Computed values

Formula, Space group, System, Theory, Remark, Result, expt.
tetragonal NbFeBa2O6, No. 123, +1.5% equibiaxial strain in (001), PBE, -, lattice constant a 4.100 Å; lattice constant c 8.335 Å; density 6.155 g/cm³; mean distance to the nearest neighbour 2.175 Å; shortest distance from Nb to its first shell of neighbours 1.961 Å; longest distance from Nb to its first shell of neighbours 2.050 Å, -
BaSrIn2O5, Cc, +1% uniaxial strain along [100], SevenNet-0 (machine-learned potential), -, "energy relative to the unstrained cell 0.459 meV/atom; uniaxial stress, positive in tension 0.868 GPa", -
cubic HgNdMgNa, No. 216, -, PBE, not the ground state, density of states within about 0.2 eV of the Fermi level 2.134 states/eV per atom; mean Fermi velocity 1.407 10⁵ m/s; spin polarisation near the Fermi level 53.94 %; largest spin moment on one atom 3.518 μB, -
cubic Hf3SiO8, No. 215, -, MACE-MPA-0+D3(BJ) (machine-learned potential), -, longitudinal speed of sound in a polycrystal 6.366 km/s; transverse speed of sound in a polycrystal 3.209 km/s; elastic Debye temperature 490.4 K, -
TaSe2, -, "2D form, keeping the TaS2 lattice", PET-OMAD-S (machine-learned potential), -, lowest optical phonon at the zone centre (negative if imaginary) 152.5 cm⁻¹, -
alpha-Bi2Mg3, -, -, BLYP+D3(BJ), -, shear modulus (Hill average) 20.16 GPa; Young's modulus (Hill average) 52.33 GPa; elastic constant C11 70.91 GPa; elastic constant C12 38.66 GPa; elastic constant C13 22.40 GPa; elastic constant C33 80.50 GPa, "shear modulus = 13.4 GPa (resonant ultrasound spectroscopy), Young's modulus = 36 GPa (by resonant ultrasound spectroscopy)"
trigonal PtSnS4, No. 156, -2.4% strain applied along the [11-20] axis, PBE+D3(BJ), -, lattice constant a 3.601 Å; lattice constant c 11.02 Å; density 6.021 g/cm³; mean distance to the nearest neighbour 2.468 Å; shortest distance from S to its first shell of neighbours 2.386 Å; longest distance from S to its first shell of neighbours 2.575 Å, -
monoclinic NiPS3, No. 12, -, rev-vdW-DF2, -, lattice constant a 5.785 Å; lattice constant b 10.02 Å; lattice constant c 6.529 Å; density 3.410 g/cm³; mean distance to the nearest neighbour 2.124 Å; β of the conventional cell 107.0 °, a = 5.81 Å (on the paper's own axes)
AuNiSn2, P-3m1, -, PBEsol, -, formation energy -0.2 eV/atom, -
hexagonal Mn6ScGe6, No. 191, -, PBE, -, density of states within about 0.4 eV of the Fermi level 0.536 states/eV per atom; spin polarisation near the Fermi level 6.27 %; largest spin moment on one atom 2.078 μB, "ordered moment = 2.12 μB (for Mn, 1.5 K, neutron powder diffraction)"
monoclinic BaSb2, No. 11, +3% equibiaxial strain in (001), SCAN, -, density of states within about 0.2 eV of the Fermi level 0.150 states/eV per atom, -
orthorhombic NiGe, Pnma, +2.4% uniaxial strain along [100], LDA, -, density of states within about 0.2 eV of the Fermi level 0.310 states/eV per atom, -
Pb3SnTi2O9, Cmmm, -, PBE+U, -, calculated band gap 2.7 eV, -
trigonal ScYN2, No. 164, -, PET-OMat-S (machine-learned potential), -, volume 13 Å³/atom, -
SrAl2SnO6, R32, -, rigid-ion Morse (force field), without LO-TO splitting, highest zone-center phonon frequency 877 cm-1, -
monoclinic VTiSiGe, No. 6, +0.8% equibiaxial strain in (010), PBEsol, -, longest distance from Ge to its first shell of neighbours 2.994 Å; strain normal to the (010) plane -0.819 %, -
monoclinic Sn2GeSi3N8, No. 6, +1.2% strain applied along the [001] axis, PBE, -, "energy relative to the unstrained cell 0.766 meV/atom; uniaxial stress, positive in tension 1.744 GPa", -
hexagonal Rh6EuGe4, No. 187, -, PBE+U, -, formation energy -0.6 eV/atom, -
orthorhombic-I HfO2, No. 61, -, PBEsol, -, volume 11 Å³/atom, volume = 11.04 Å³/atom (diffraction)
β-GaSe, P63/mmc, -, PBE+D3(BJ), -, hole mass (harmonic mean over directions) 0.216 m_e, "hole mass = 0.8 m_e (hexagonal, in the basal plane)"
monoclinic Ti3NbO8, No. 12, "+1.5% equibiaxial strain in (001), other strain components zero", PET-OMat-S (machine-learned potential), -, "energy relative to the unstrained cell 7.245 meV/atom; mean in-plane stress, positive in tension 6.771 GPa", -
tetragonal PdPtGeSi, No. 99, -, PBE, doubtful, density of states within about 0.2 eV of the Fermi level 0.174 states/eV per atom, -
orthorhombic SnNiCuAu, No. 31, -, PBE, -, lattice constant a 4.438 Å; lattice constant b 4.749 Å; lattice constant c 5.905 Å; density 11.69 g/cm³; mean distance to the nearest neighbour 2.698 Å; shortest distance from Au to its first shell of neighbours 2.711 Å, -
hexagonal InBe3PSb2, No. 187, -, PBE, -, formation energy 0.1 eV/atom, -
CuIn2Sn2, C2/c, -3% uniaxial strain along [010], PBEsol, -, density of states within about 0.2 eV of the Fermi level 0.406 states/eV per atom; energy relative to the unstrained cell 5.997 meV/atom, -
rhombohedral ordered PbS0.75Se0.25, No. 166, -2% equibiaxial strain in (0001), optB88-vdW, -, calculated band gap 0.3 eV, -
trigonal ordered InP0.5Sb0.5, No. 156, -, PBE, -, density of states within about 0.2 eV of the Fermi level 0.044 states/eV per atom, -
cubic InNbSr2O6, No. 225, under 3 GPa, PBE, -, lattice constant a 8.196 Å; density 5.779 g/cm³; mean distance to the nearest neighbour 2.173 Å; shortest distance from O to its first shell of neighbours 1.973 Å; longest distance from O to its first shell of neighbours 2.125 Å; change in volume -1.954 %, -
rhombohedral Cs2FI, No. 166, -, PBE, -, volume 42 Å³/atom, -
Ti4CN3, Cmmm, -0.5% biaxial strain in the (100) plane, TPSS, -, density of states within about 0.2 eV of the Fermi level 0.360 states/eV per atom, -
HfSnSSe3, -, 2D form, r2SCAN, doubtful: the gap is so narrow that the bands may be crossed or inverted, calculated smallest direct gap 0.922 eV, -
PtSn2S4Se2, -, "2D form, -0.8% in-plane biaxial strain", r2SCAN, -, "energy relative to the unstrained cell 1.561 meV/atom; mean in-plane stress, positive in tension -0.819 N/m", -